{"compound": "NiAu2In", "space_group": "P4/mmm", "method": "r²SCAN", "lowest optical phonon at the zone centre (negative if imaginary) [cm⁻¹]": 62.65}
{"compound": "Co1 Cu8", "space_group": "I4/mmm, No. 139", "system": "on the lattice of CoNi8", "method": "r2SCAN+rVV10", "calculated band gap [eV]": 0.00}
{"compound": "Be2ZnHgS4", "space_group": "P-42m", "method": "PET-OMat-S (machine-learned potential)", "remark": "without LO-TO splitting", "highest zone-center phonon frequency [cm⁻¹]": 527}
{"compound": "Ir1 Sb1 Zr1", "space_group": "F-43m, No. 216", "method": "GGA-PBEsol", "elastic constant C44 [GPa]": 77.81, "Poisson's ratio (Hill average)": 0.304, "longitudinal speed of sound in a polycrystal [km/s]": 4.942, "transverse speed of sound in a polycrystal [km/s]": 2.624, "elastic Debye temperature [K]": 317.8, "experiment": "longitudinal speed of sound = 4.479 km/s (polycrystal, 97% dense, 295 K, ultrasonic measurement), transverse speed of sound = 2.486 km/s (polycrystal, 97% dense, 295 K, ultrasonic measurement), Debye temperature = 297 K (polycrystal, 97% dense, from elastic constants, from ultrasonic sound speeds)"}